Calculated properties

MnFePd6 in P4/mmm (-0.75% biaxial strain in the (001) plane) was studied in PET-OMat-S (machine-learned potential), where its E_strain equals 0.882 meV atom⁻¹ and its ⟨σ∥⟩ (tension positive) equals -1.298 GPa.

Within DFT (PBEsol), ZnMgSe₂ in Cm (+1.6% biaxial strain in the (100) plane, other dimensions held) is found to have an electron band mass of 0.14 m₀.

Cs2LiInCl4 in P4mm was studied in PBE+rVV10L, where its computed min. direct gap equals 3.231 eV.

Within MACE-MPA-0 (machine-learned potential), Ga₂InP₂As in Imm2 (-1.2% uniaxial strain along [100]) is found to have an E_strain of 0.995 meV atom⁻¹ and a uniaxial stress (tension positive) of -1.129 GPa.

Within PET-OMat-S (machine-learned potential), WCuPb₂O₆ in I4/m (+3% uniaxial strain along [001], other dimensions held) is found to have an E_strain of 4.436 meV atom⁻¹ and a uniaxial stress (tension positive) of 3.402 GPa.

SnSi5 in P2/m was studied in PET-OMAD-S (machine-learned potential) (remark: without LO-TO splitting), where its ω_max(Γ) equals 486 cm-1.

Within LAK, Mg₂GePBr₃ in P4/mmm is found to have a computed energy gap of 0.00 eV.

Within RPBE, Rb2LiMoF6 in Fm-3m is found to have a net spin moment of 0.30 μB/atom.

When unstrained BN (hexagonal, P63/mmc) is measured, the highest zone-centre phonon is 1370 cm⁻¹ (Lorentz oscillator parameters from literature infrared data). Within GFN1-xTB (tight binding), h-BN (-2.4% uniaxial strain along [11-20]) (remark: without LO-TO splitting) is found to have an ω_max(Γ) of 1320 cm-1.

CoCuSr₂O₆ in P4/mmm (-1% uniaxial strain along [100]) was studied in DFT (PBEsol), where its density of states within about 0.2 eV of the Fermi energy equals 0.656 states/eV per atom, its spin polarisation in the vicinity of the Fermi level equals -62.27 %, its highest spin magnetic moment among all atomic sites equals 1.846 μ_B, its E_strain equals 0.612 meV atom⁻¹ and its uniaxial stress (tension positive) equals -1.700 GPa.

Sn2GeSiO8 in P2/m (-1% biaxial strain in the (001) plane) was studied in PBE+D3(BJ), where its computed min. direct gap equals 1.588 eV.

Ga₄P₃As in Amm2 was studied in DFT (PBE), where its atomic volume equals 22.0 Å3/atom.